{"formula": "rock-salt TiC", "sg": "Fm-3m", "xc": "BEEF-vdW", "rigidity modulus μ of the isotropic aggregate [GPa]": 180, "E (polycrystalline average) [GPa]": 436, "Poisson's ratio of a randomly oriented polycrystal": 0.209, "elastic modulus C11 [GPa]": 517, "elastic modulus C12 [GPa]": 116, "elastic modulus C13 [GPa]": 116, "expt.": "shear modulus = 178 GPa (ceramic, 96% dense, pulse-echo ultrasonic), Young's modulus = 460 GPa (sound velocity), Poisson's ratio = 0.19, C11 = 500 GPa (cubic, single crystal, 298 K), C12 = 110 GPa (single crystal)"}
{"formula": "alpha-beryllium hydride", "xc": "GGA-PBE", "rigidity modulus μ of the isotropic aggregate [GPa]": 24.4, "E (polycrystalline average) [GPa]": 54.1, "Poisson's ratio of a randomly oriented polycrystal": 0.107, "elastic modulus C11 [GPa]": 41.9, "elastic modulus C12 [GPa]": -0.4, "elastic modulus C13 [GPa]": 1.5}
{"formula": "hexagonal rhenium diboride", "xc": "RPBE", "rigidity modulus μ of the isotropic aggregate [GPa]": 267, "E (polycrystalline average) [GPa]": 630, "Poisson's ratio of a randomly oriented polycrystal": 0.181, "elastic modulus C11 [GPa]": 620, "elastic modulus C12 [GPa]": 151, "elastic modulus C13 [GPa]": 119, "expt.": "shear modulus = 276 GPa (polycrystal, 300 K, resonant ultrasound spectroscopy), Young's modulus = 712 GPa (polycrystal, nanoindentation), Poisson's ratio = 0.21 (hexagonal ReB2 type, 295 K, resonant ultrasound spectroscopy), C11 = 674 GPa (hexagonal ReB2 type, 295 K, resonant ultrasound spectroscopy), C12 = 192 GPa (hexagonal ReB2 type, 295 K, resonant ultrasound spectroscopy), C13 = 185 GPa (295 K, resonant ultrasound spectroscopy)"}
{"formula": "half-Heusler ZrCoSb", "sg": "F-43m", "xc": "r2SCAN+D4", "rigidity modulus μ of the isotropic aggregate [GPa]": 87.8, "E (polycrystalline average) [GPa]": 220, "Poisson's ratio of a randomly oriented polycrystal": 0.253, "elastic modulus C11 [GPa]": 299, "elastic modulus C12 [GPa]": 73.8, "elastic modulus C13 [GPa]": 73.8, "expt.": "Young's modulus = 201 GPa"}